Computed values

## γ-GaSe, +2% biaxial strain in the (0001) plane
LDA results
V/N: 24 Å3/atom
expt.: unstrained GaSe (P63/mmc): volume 24.24 Å³/atom (diffraction)

## InAlPSb (space group Pm, No. 6)
PET-OMAD-S+D3(BJ) (machine-learned potential) results
V/N: 26 Å3/atom

## WAl3 (space group I4/mmm, No. 139)
PBE results
V/N: 15 Å3/atom

## Cd2Sn2S3Se (space group Cm, No. 8)
PBEsol results
V/N: 22 Å3/atom

## Ga4AlP2As3 (space group R3m, No. 160), -0.5% biaxial strain in the (0001) plane
PET-OMAD-S (machine-learned potential) results
V/N: 22 Å3/atom

## Sn2GeSi2 (space group Imm2, No. 44), +1.2% uniaxial strain along [100]
r²SCAN results
V/N: 26 Å3/atom

## KAlNCl (space group R3m, No. 160)
PBE+D3(BJ) results
V/N: 26 Å3/atom

## SnGe3Si2N8 (space group Pm, No. 6), +0.8% uniaxial strain along [100]
PBEsol results
V/N: 12 Å3/atom

## wurtzite ZnS
r²SCAN results
V/N: 20 Å3/atom
expt.: volume 19.81 Å³/atom (diffraction)

## Co2NiSi6 (space group P-3m1, No. 164), -2.4% biaxial strain in the (0001) plane
GFN1-xTB (tight binding) results
V/N: 14 Å3/atom

## Ti2IrPtSi4 (space group Pm, No. 6)
SCAN results
V/N: 14 Å3/atom

## BiAlO3 (space group R32, No. 155)
PBE results
V/N: 13 Å3/atom

## CrFeNi2 (space group Pmmm)
SevenNet-l3i5 (machine-learned potential) results
V/N: 11 Å3/atom

## Fe2ScIn3S8 (space group R-3m), +1.5% biaxial strain in the (0001) plane
SevenNet-l3i5 (machine-learned potential) results
V/N: 22 Å3/atom

## Zr2Al3C4 (space group P6_3/mmc, No. 194), +1% uniaxial strain along [11-20]
PBE results
V/N: 12 Å3/atom

## In2GaAlO6 (space group Cm, No. 8), +1% biaxial strain in the (001) plane
MACE-MPA-0 (machine-learned potential) results
V/N: 12 Å3/atom

## VGeAl (space group Fdd2, No. 43)
SevenNet-l3i5 (machine-learned potential) results
V/N: 15 Å3/atom

## MoSnS4 (space group Cmmm)
PBEsol results
V/N: 21 Å3/atom

## FeCo4Ni (space group P3m1)
EAM (force field) results
V/N: 11 Å3/atom

## WMoS2Se2 (space group P-6m2), -0.5% uniaxial strain along [1-100]
rev-vdW-DF2 results
V/N: 19 Å3/atom

## KSe4Cl (space group F-43m, No. 216), at 4.5 GPa
PET-OMat-S (machine-learned potential) results
V/N: 35 Å3/atom

## In2NP (space group R3m, No. 160)
optB88-vdW results
V/N: 21 Å3/atom

## Al2Ru (space group Fm-3m, No. 225)
LDA results
V/N: 16 Å3/atom

## ScZnAlO4 (space group R3m, No. 160), -1% biaxial strain in the (0001) plane
PBEsol results
V/N: 11 Å3/atom